Computed values

tetragonal Al₄Au₄Ni₃PdPt₄ [I4mm] was studied in DFT (r2SCAN), where its calculated band-gap energy equals 0.00 eV. Within DFT (r2SCAN), MgSb2 [Cmce] is found to have a formation energy per atom of -0.19 eV/atom. Within rev-vdW-DF2, trigonal ordered Ta₀.₅Nb₀.₅STe [P3m1] is found to have a mean atomic volume of 22.9 Å³ per atom. C14 Cr₂Ti was studied in hybrid DFT (HSE06), where its mean atomic volume equals 13.0 Å³ per atom. Measurements on it find a volume of 14.05 Å³/atom (diffraction). Within PET-OMAD-S (machine-learned potential), Ga6AlAsSb6 [Imm2] is found to have a Voigt–Reuss–Hill shear modulus of 27.93 GPa, a Hill-averaged Young's modulus of 70.66 GPa, a polycrystalline Poisson's ratio ν (Hill average) of 0.265, an empirical Vickers hardness estimate of 4.217 GPa, a polycrystalline P-wave velocity of 4.036 km/s and a polycrystalline transverse sound velocity of 2.282 km/s. Within PET-OMat-S (machine-learned potential), cubic CdFeIr₂ [Fm3̄m] is found to have a lowest optical phonon frequency at Γ (imaginary shown as negative) of 124.6 cm⁻¹. Within DFT-PBEsol, Hf3Sn [Pm-3m] is found to have an electronic DOS in a window of about ±0.2 eV centered on the Fermi energy of 0.997 states/eV per atom, an average electron speed at the Fermi level of 3.146 10⁵ m/s, a Voigt–Reuss–Hill shear modulus of 52.21 GPa, a Hill-averaged Young's modulus of 136.8 GPa, a c11 of 152.6 GPa and a c12 of 103.6 GPa. monoclinic MnPdS₃Se [Cm] (ε = +1.6% along [010], all other strain components zero) was studied in M06-SX, where its largest atomic spin magnetic moment equals 3.780 Bohr magnetons. Within HISS, monoclinic MoNbV₈ [C2/m] is found to have a calculated band-gap energy of 0.00 eV. Al7AsSb6 [I-4m2] was studied in PET-OMAD-S (machine-learned potential), where its Voigt–Reuss–Hill shear modulus equals 29.82 GPa, its Hill-averaged Young's modulus equals 75.31 GPa, its c11 equals 98.18 GPa, its c12 equals 21.32 GPa, its c13 equals 39.61 GPa and its c33 equals 78.19 GPa. Within DFT (r2SCAN), Cr2PdTe6 [P-31m] (at 2 GPa) is found to have an electronic DOS in a window of about ±0.2 eV centered on the Fermi energy of 0.356 states/eV per atom, a DOS spin polarization near EF of 27.36 % and a largest atomic spin magnetic moment of 2.715 Bohr magnetons. Within BEEF-vdW, tetragonal Al₇Co₅Cu₂ [P4/mmm] (remark: doubtful: it includes the strain energy of another functional's geometry) is found to have a formation energy per atom of -0.48 eV/atom. Within hybrid DFT (HSE06), Nb6ON5 [I4/mmm] is found to have an electronic DOS in a window of about ±0.4 eV centered on the Fermi energy of 0.441 states/eV per atom. rhombohedral CoInS₂ [R3̄m] was studied in DFT (LDA), where its lowest optical phonon frequency at Γ (imaginary shown as negative) equals 18.43 cm⁻¹. Within MACE-MPA-0 (machine-learned potential), tetragonal Li₅PS [P4/mmm] is found to have a Voigt–Reuss–Hill shear modulus of 31.25 GPa, a Hill-averaged Young's modulus of 74.90 GPa, a c11 of 90.25 GPa, a c12 of 1.38 GPa, a c13 of 30.53 GPa and a c33 of 67.29 GPa. rhombohedral InO₆SbSc₂ [R3] (cell parameters taken from Sc₂BiSbO₆) was studied in hybrid DFT (HSE06), where its calculated band-gap energy equals 2.82 eV. tetragonal CrNi₅ [P4/mmm] was studied in MEAM (force field), where its bulk modulus B0 equals 185 GPa. Fe6In2SnPb3 [Imm2] was studied in HSE12 (remark: not the ground state), where its electronic DOS in a window of about ±0.4 eV centered on the Fermi energy equals 0.313 states/eV per atom, its DOS spin polarization near EF equals -14.98 % and its largest atomic spin magnetic moment equals 3.068 Bohr magnetons. orthorhombic AgTi₂ [Cmmm] was studied in optB86b-vdW, where its magnetic moment equals 0.25 μ_B/atom. Within MACE-MPA-0+D3(BJ) (machine-learned potential), rhombohedral BiCuSSi [R3m] (remark: without LO-TO splitting) is found to have a highest optical phonon frequency at Γ of 432 cm⁻¹. 1T-tungsten(IV) sulfide was studied in LDA (VWN) (remark: doubtful: it includes the strain energy of another functional's geometry), where its E − E_2H equals 303.6 meV/atom. Within TASK, a 2D sheet of MgCl₂ (anhydrous magnesium chloride) (+0.5% in-plane biaxial strain) (remark: doubtful) is found to have a hole effective mass (harmonic mean over directions) of 1.143 m_0. monoclinic ordered Sr₃Si₀.₇₅Ge₀.₂₅O [Pm] (+3% axial strain in the [001] direction) was studied in hybrid DFT (HSE06), where its calculated direct gap Eg,dir equals 0.984 eV. Within PET-MAD-S 1.6 (machine-learned potential), Hf4ZrN4 [I4/m] (-0.5% biaxial strain in the (001) plane) is found to have a mean atomic volume of 12.9 Å³ per atom.